Simulation summary

We ran LDA on Ga2Tl2S3Te (P3m1) (at 0.5 GPa) and found that its softest optical mode frequency at q = 0 (negative if unstable) is 16.86 cm^-1. When Zn3Mg2S2Te3 (Imm2) is calculated with evGW0@r2SCAN, the computed band gap Eg is 2.46 eV. We ran r2SCAN on Sn2Au2MgSr (P-3m1) and found that its enthalpy of formation is -0.57 eV atom⁻¹. We ran r2SCAN on alpha-PbO2-type SnO2 and found that its softest optical mode frequency at q = 0 (negative if unstable) is 144.4 cm^-1. We ran PBEsol+D3(BJ) on SbOF (R-3m) and found that its atomic volume is 14.5 Å³ per atom. As measured, SbOF (Pnma) has a volume of 16.62 Å³/atom (diffraction). We ran PBEsol on Mg2La2Cu2Si3Ge (C2) (remark: without LO-TO splitting) and found that its top zone-centre optical mode is 411 cm^-1. When SnLi2GeTe4 (Fmm2) is calculated with HSE06, the atomic volume is 31.7 Å³ per atom. When Ru2MoZr3 (P4/mmm) is calculated with TM, the enthalpy of formation is -0.41 eV atom⁻¹. When Pb3SnCGe3 (P3m1) is calculated with HISS+SOC, the density of states N(E) averaged over approximately EF ± 0.2 eV is 0.097 states/eV per atom. We ran HSE12s on AgRh2La2 (P2/m) and found that its computed band gap Eg is 0.00 eV. When Sn3AsO4F3 (R3) is calculated with LDA, the effective mass of electrons is 0.77 mₑ. We ran HSE06 on Al3B2As4Sb (R3m) and found that its density of states N(E) averaged over approximately EF ± 0.2 eV is 0.030 states/eV per atom.